CdZn$_{7}$S$_{6}$Se$_{2}$ [P3m1]; DFT (PBEsol) (remark: without LO-TO splitting); highest zone-center phonon 340 cm⁻¹
Sb$_{2}$Sc$_{2}$Se$_{3}$STe$_{2}$ [Cm]; HSE06+D3(BJ); volume 25.7 Å³ per atom
ZrNi$_{2}$As$_{2}$ [P$\bar{3}$m1]; PET-OMat-S (machine-learned potential); formation energy -0.62 eV per atom
MgCuAgHfTe$_{4}$ [I$\bar{4}$]; optB86b-vdW (remark: doubtful); electron effective mass 0.46 electron masses
HfMnAuRh [F$\bar{4}$3m]; PET-OMat-S (machine-learned potential) (remark: without LO-TO splitting); highest zone-center phonon 166 cm⁻¹
NaScPb2O6 [R3]; DFT (PBEsol) (remark: doubtful); hole mass (harmonic mean over directions) 3.241 m_e
ZnTiO$_{3}$ [Cmc2$_{1}$]; vdW-DF2; volume 11.5 Å³ per atom
ordered Mg$_{0.25}$Hg$_{0.75}$Se [P$\bar{4}$3m]; HSE03 (remark: doubtful: it includes the strain energy of another functional's geometry); energy of mixing from MgSe and HgSe in the F-43m structure 9.872 meV/atom
monoclinic SrTiP2O8 [C2/m], on the lattice of SrHfP2O8; HSE06+BSE; binding energy of the lowest direct exciton 1.191 eV; energy of the lowest bright exciton 3.253 eV; refractive index at 589 nm with excitons 1.972
Sr$_{2}$Au$_{2}$SSeF$_{2}$ [P4mm]; SevenNet-l3i5 (machine-learned potential); formation energy -1.85 eV per atom
B2 RuAl [Pm-3m], -0.75% biaxial strain in the (110) plane; hybrid DFT (HSE06); calculated band gap 0.00 eV; vs expt.: unstrained RuAl (Pm-3m): band gap 0 eV (metallic, no gap)
Sr$_{3}$Ca$_{3}$SnS$_{8}$ [R$\bar{3}$m]; DFT (PBEsol); volume 25.5 Å³ per atom
LuIr [P63/mmc]; DFT (PBEsol); formation energy -0.66 eV per atom; vs expt.: LuIr (Pm-3m): formation enthalpy -171 kJ/mol (298 K, high temperature calorimetry)
In$_{6}$GaAs$_{7}$ [R3m]; PET-MAD-S 1.6 (machine-learned potential); formation energy -0.38 eV per atom
B3P2N [Cmcm]; hybrid DFT (HSE06) (remark: doubtful: the cells may differ in a second way, such as a distortion that only some of them made, so their differences needn't come from the stated change); calculated band gap 0.38 eV
ScZrCu$_{6}$ [P4/mmm]; optB88-vdW; density of states within about 0.2 eV of the Fermi level 0.915 states/eV per atom
BeCu$_{2}$GeSe$_{4}$ [I$\bar{4}$2m]; PET-OMAD-S (machine-learned potential); elastic constant C44 47.31 GPa; Poisson's ratio (Hill average) 0.294; longitudinal speed of sound in a polycrystal 4.593 km/s; transverse speed of sound in a polycrystal 2.480 km/s; elastic Debye temperature 303.9 K
Ag$_{2}$TeI$_{4}$ [I4/m]; MACE-MPA-0 (machine-learned potential); formation energy -0.33 eV per atom
Lu4O [Pm-3m]; DFT (r2SCAN); bulk modulus 72 GPa
Y$_{3}$Ir$_{2}$CuAl$_{3}$ [P$\bar{6}$2m], same cell size and shape as Y$_{3}$Ni$_{2}$CuAl$_{3}$; TM; density of states within about 0.2 eV of the Fermi level 0.526 states/eV per atom
SrMgAg$_{5}$ [I$\bar{4}$m2], uniaxial strain ∥ [001]: +0.75%; DFT (r2SCAN) (remark: without LO-TO splitting); highest zone-center phonon 249 cm⁻¹
graphite (C) [P6$_{3}$/mmc], under +2.4% shear between [11$\bar{2}$0] and [0001]; rVV10; energy relative to the unstrained cell 0.072 meV/atom; shear stress 0.111 GPa
Cu$_{2}$HgGeS$_{2}$Te$_{2}$ [C2], biaxially strained by -2% in the (010) plane; DFT (PBEsol) (remark: without LO-TO splitting); highest zone-center phonon 342 cm⁻¹
RuSbAs [Pmn21]; MS1; volume 18.8 Å³ per atom
Ca2Sc2O5 [C2/m]; WC; formation energy -3.54 eV per atom
Pd$_{2}$In [R3m]; DFT (PBEsol); elastic constant C33 276.6 GPa; elastic constant C44 61.23 GPa; Drude plasma energy (mean over directions) 5.970 eV; Drude plasma energy (in the basal plane) 5.982 eV; Drude plasma energy (along c) 5.945 eV; resistivity times mean free path, ρλ (mean over directions) 10.09 10⁻¹⁶ Ω m²
Bi2As3P3S12 [Pm]; DFT-LDA (remark: doubtful: it includes the strain energy of another functional's geometry); energy of mixing from BiAs3S6 and BiP3S6 in the P21/m structure 2.359 meV/atom
AgCuHgGeSe$_{4}$ [I$\bar{4}$], biaxially strained by +0.5% in the (100) plane; DFT (PBEsol); energy relative to the unstrained cell 0.187 meV/atom; mean in-plane stress, positive in tension 0.255 GPa
delafossite AgInO2 [R-3m], +2.4% uniaxial strain along [1-100], other dimensions held; DFT (r2SCAN); energy relative to the unstrained cell 4.641 meV/atom; uniaxial stress, positive in tension 4.119 GPa
YHf$_{2}$Rh$_{3}$ [P4/mmm]; r2SCAN+SOC; density of states within about 0.2 eV of the Fermi level 0.733 states/eV per atom
In$_{3}$AlAs$_{2}$Sb$_{2}$ [Pmm2]; DFT-LDA; formation energy -0.15 eV per atom
La$_{2}$HfZrO$_{7}$ [Cm], external pressure of 5 GPa; DFT (PBEsol); lowest optical phonon at the zone centre (negative if imaginary) 99.89 cm⁻¹; mean electronic relative permittivity 5.289; long-wavelength refractive index (mean over directions) 2.300